Computed values

GaAlSb2 [P-4m2] | r²SCAN | formation energy per atom -0.24 eV per atom
aluminium monoxycarbide (Al₂CO) [R-3m, rhombohedral] | vdW-DF | lowest zone-centre optic mode frequency (negative when imaginary) 140.8 cm^-1
AgMgPd₂ [C2/m, monoclinic] | PBEsol | near-Fermi-level density of states (DOS, window half-width ≈ 0.4 eV) 0.361 states/eV per atom
SrGe2Te3 [P-3m1] | PBEsol | average volume per atom 29.2 Å3/atom
α′-Ag₃In, -1% [111] uniaxial strain | HISS | near-Fermi-level density of states (DOS, window half-width ≈ 0.2 eV) 0.233 states/eV per atom | avg. Fermi velocity v_F 14.94 10⁵ m/s
Pb2ZnSe2Te [P-3m1] | r²SCAN (remark: without LO-TO splitting) | maximum zone-center phonon frequency (no LO-TO splitting) 155 cm^-1
AlO₂SSb [P4mm, tetragonal] | RPA@r²SCAN | formation energy per atom -1.81 eV per atom
In₃SSe [P2/m, monoclinic] | vdW-DF3-opt2 | near-Fermi-level density of states (DOS, window half-width ≈ 0.2 eV) 0.248 states/eV per atom
hexagonal cadmium(II) selenide | HSE06 | calculated direct band gap 1.530 eV [experiment: band gap = 1.7 eV (300 K)]
Pb₇Te₈Zn [Pmmm, orthorhombic] | HSE06 | D_calc 7.911 g/cm^3 | average nearest-neighbor distance 3.158 Å | cell parameter a 4.505 Å | b 6.487 Å | cell length c 18.22 Å | mean distance between the zinc site and the 6 closest atoms 3.053 Å
Ir₅Tl [Cmmm, orthorhombic], lattice parameters set to Pt₅Tl values | HISS | calculated electronic band gap 0.00 eV
MoN₂Nb [Pnnm, orthorhombic] | OFR2 (remark: doubtful: it includes the strain energy of another functional's geometry) | formation energy per atom -0.95 eV per atom
Ru₂WZn [Fm-3m, cubic], at p = 2.5 GPa | r²SCAN | near-Fermi-level density of states (DOS, window half-width ≈ 0.2 eV) 0.119 states/eV per atom
CSi₆Sn [P-42m, tetragonal] | r²SCAN | formation energy per atom 0.31 eV per atom
D022 NbPd3 [I4/mmm], -0.5% biaxial strain in the (110) plane | PET-OMat-S (machine-learned potential) | lowest zone-centre optic mode frequency (negative when imaginary) 147.4 cm^-1
Al₂Ga₃N₄P [Cm, monoclinic] | PET-OMat-S (machine-learned potential) | bulk modulus 143 GPa
GeSi₂W₆ [P-62m, hexagonal] | PBEsol (remark: without LO-TO splitting) | maximum zone-center phonon frequency (no LO-TO splitting) 381 cm^-1
Au₂CuY [P4/mmm, tetragonal] | r²SCAN | formation energy per atom -0.40 eV per atom
N₆Ta₂TiW₃ [P3m1, trigonal] | PBEsol+DMFT | long-time d-shell moment in the paramagnet (maximum over sites) 0.113 μB | instantaneous d-shell moment (maximum over sites) 1.424 μB | m*/m_band 1.042
CdIr₂Sn₂ [P-3m1, trigonal], +2% (0001) biaxial strain | r²SCAN | lowest zone-centre optic mode frequency (negative when imaginary) 66.40 cm^-1
CdMgSSe [P6₃mc, hexagonal] | PET-OMat-S (machine-learned potential) | isotropic shear modulus μ (Hill approximation) 16.72 GPa | Hill-averaged Young's modulus 44.94 GPa | elastic tensor component C11 71.07 GPa | elastic tensor component C12 39.71 GPa | elastic tensor component C13 32.38 GPa | elastic tensor component C33 81.97 GPa
GaAlAs2 [P3m1], +1% biaxial strain in the (0001) plane | GFN1-xTB (tight binding) | average volume per atom 23.1 Å3/atom
sodium wolframate (Na₂WO₄) [I-42m, tetragonal] | r²SCAN | average volume per atom 18.8 Å3/atom [experiment: Na2WO4 (Fd-3m): volume = 13.59 Å³/atom (298 K, diffraction)]
PtSe₆SnV [Cm, monoclinic] | PBEsol | near-Fermi-level density of states (DOS, window half-width ≈ 0.2 eV) 0.499 states/eV per atom | spin polarization near the Fermi level 70.72 % | highest spin magnetic moment among all atomic sites 1.317 μB
AsAt₃ [R-3, rhombohedral] | PET-MAD-S 1.6+D3(BJ) (machine-learned potential) (remark: without LO-TO splitting) | maximum zone-center phonon frequency (no LO-TO splitting) 191 cm^-1
Hg₂Se₃TeZn₂ [C2, monoclinic] | PBEsol | mean distance between the mercury site and the 4 closest atoms 2.694 Å
BiCdPSi [I2₁2₁2₁, orthorhombic] | LDA | average volume per atom 25.7 Å3/atom
ScInS3 [P21/m], -0.75% uniaxial strain along [010] | mBEEF | calculated electronic band gap 2.28 eV
Ca₂LaRuSr [P4/mmm, tetragonal] | vdW-DF | average volume per atom 36.9 Å3/atom
titanium monoarsenide (TiAs) [P6₃/mmc, hexagonal], at p = 7.5 GPa | r²SCAN | average volume per atom 16.4 Å3/atom
Ca₄ClIP₂ [R-3m, rhombohedral] | HSE06 (remark: without LO-TO splitting) | maximum zone-center phonon frequency (no LO-TO splitting) 316 cm^-1
CaMgGa3 [I-4m2] | PBEsol | (ρλ)_ab 16.46 10⁻¹⁶ Ω m² | ρλ figure of merit for c-axis transport 29.55 10⁻¹⁶ Ω m² | VRH Poisson's ratio 0.213 | aggregate compressional wave velocity V_P 4.840 km s⁻¹ | speed of sound (shear waves, polycrystal) 2.921 km s⁻¹ | Debye temperature from elastic constants 352.3 K